Computed values

(Nb$_{0.625}$Bi$_{0.375}$)$_2$O$_5$ (C2/c), random-alloy phase by r2SCAN → formation energy -2.08 eV/atom
monoclinic zirconium oxide (P2$_1$/c), ($\mathrm{N_{O}}$–$\mathrm{Ti_{Zr}}$) defect complex by HSE06 (remark: N_O–Ti_Zr(+7) may not be converged; the host may rearrange around Ti_Zr(+2)) → binding energy (positive if they attract) (Fermi level at the host's own trapped hole's level) 0.98 eV
3C-carborundum (F$\bar{4}$3m), ($\mathrm{Al_{Si}}$–$\mathrm{P_{Si}}$) defect complex by HSE06 → binding energy (positive if they attract) (Fermi level at mid-gap) 0.49 eV, binding energy (positive if they attract) (Fermi level at the conduction band's bottom) 0.49 eV
BiSbOS$_2$ (P4/nmm) by r²SCAN+rVV10 → layer thickness between outermost nuclei 10.45 Å, layer strain when freed 0.0 %, layer spacing in the crystal 13.70 Å, shortest contact between layers 3.41 Å
Al$_2$Si$_2$O$_7$ (C2/c), point defect $\mathrm{Cl_{O}}$, 8f site at (0.21, 0.42, 0.11), most favorable growth conditions for the defect by r²SCAN with HSE06 band edges → formation energy with Fermi level in mid gap 1.00 eV
silver tetraiodomercurate(II) (Ag$_2$HgI$_4$) (P$\bar{4}$2m), point defect $\mathrm{V_{Ag}}$, reservoirs: phases into which the host would decompose by r²SCAN+rVV10 with HSE06 band edges → formation energy with Fermi level at valence band top (charge 0) 1.08 eV, formation energy with Fermi level at valence band top (charge -1) 1.27 eV
alpha-TeO2 (P41212) by r2SCAN → calculated least direct gap 3.50 eV, calculated band gap with spin-orbit coupling 3.34 eV; vs experiment: smallest direct gap = 3.79 eV (alpha-TeO2 (paratellurite), powder, diffuse reflectance spectroscopy), optical gap = 3.5 eV
HfBaSi₃O₉ (P-6c2), neutral barium monovacancy (V_Ba), Ba-rich conditions by r2SCAN → formation energy 11.53 eV